DFT results

Crystal, Symmetry, Case, Theory, Mean atomic volume [Å³ per atom], expt.
Fe₃Co₂, "I4/mmm, tetragonal", +2.25% biaxial strain in the (001) plane, PET-OMat-S (machine-learned potential), 11.7, -
CoNiCu₂, "P3m1, trigonal", -, DFT-PBE, 11.4, -
Mg2SnGeO6, Cm, +0.8% biaxial strain in the (100) plane, MACE-MPA-0 (machine-learned potential), 12.3, -
La₄O₃S₃, "P2/m, monoclinic", at 4.5 GPa, PET-MAD-S 1.6 (machine-learned potential), 20.5, -
MgGeO2, P4mm, at 1 GPa, rev-vdW-DF2, 14.7, -
CdZnO₂, "P3m1, trigonal", +0.75% biaxial strain in the (10-10) plane, SevenNet-l3i5 (machine-learned potential), 14.7, -
KBe2BO3F2, R32, -, DFT-PBEsol, 11.8, volume 11.78 Å³/atom (diffraction)
HfPtSi, F-43m, -1% biaxial strain in the (110) plane, DFT-PBE, 18.7, unstrained HfPtSi (Pnma): volume 15.91 Å³/atom (diffraction)
SnSi7C8, Cm, at 6 GPa, DFT (r2SCAN), 10.7, -
palmierite-type Sr₃P₂O₈, -, +2% uniaxial strain along [11-20], DFT-PBEsol, 12.7, unstrained Sr3P2O8 (R-3m): volume 12.69 Å³/atom (diffraction)
cubic CsSnCl₃, -, -, DFT-PBEsol, 33.7, volume 33.35 Å³/atom (diffraction)
WSi₂, "Fm3̄m, cubic", -, PET-OMAD-S (machine-learned potential), 16.5, WSi2 (I4/mmm): volume 13.48 Å³/atom (diffraction)
CO₂, "P3₁21, trigonal", -, PBEsol+D3, 7.1, "CO2 (Pa-3): volume 14.82 Å³/atom (150 K, diffraction)"
Sc₂AlN₃, "P3̄m1, trigonal", -, SevenNet-0 (machine-learned potential), 10.5, -
Fe₆PtPd, "P4/mmm, tetragonal", -, PET-OMat-S (machine-learned potential), 13.0, -
Ge₂Sb₂Se₅, "Cm, monoclinic", -, DFT (r2SCAN), 26.7, -
Co3PtSi4, R3, +2% uniaxial strain along [0001], GFN1-xTB (tight binding), 12.7, -
SnSiGe₂, "P4̄m2, tetragonal", -, DFT (r2SCAN), 24.8, -
Ti₃V₅C₄, "P3m1, trigonal", -, PET-OMat-S (machine-learned potential), 11.6, -
HfSSe, "P3̄m1, trigonal", -, PBE+D3(BJ), 22.9, -
NbW₃S₄Se₄, "Pm, monoclinic", +0.75% uniaxial strain along [010], GFN1-xTB (tight binding), 17.6, -
PbSi₄C₅, "R3m, rhombohedral", -, DFT-PBE, 11.9, -
Co4AlSiO8, F-43m, -2.4% uniaxial strain along [111], PET-OMat-S (machine-learned potential), 9.9, -
CsW₃O₉, "P6/mmm, hexagonal", +1% uniaxial strain along [0001], DFT-PBEsol, 14.2, -
Ba3Ti2SnO9, Cmmm, at 5 GPa, DFT (r2SCAN), 12.9, -
AsGaAl₂N₄, "P4̄2m, tetragonal", -, DFT (LDA), 11.6, -
Pb₄C₃Ge, "P4̄m2, tetragonal", -, DFT (r2SCAN), 21.8, -
L10 CoPd, -, -, DFT (LDA), 12.3, -
CoNiSi₄, "R3̄m, rhombohedral", at 2.5 GPa, MACE-MPA-0 (machine-learned potential), 13.0, -
Y₂Fe₅Ni₅, "Amm2, orthorhombic", +3% biaxial strain in the (001) plane, MACE-MPA-0 (machine-learned potential), 14.8, -
LiPt₂, "Fd3̄m, cubic", -, DFT-PBE, 17.1, volume 18.29 Å³/atom (diffraction)
PbTi₂SnO₆, "P4mm, tetragonal", +0.75% biaxial strain in the (110) plane, PET-OMAD-S (machine-learned potential), 12.9, -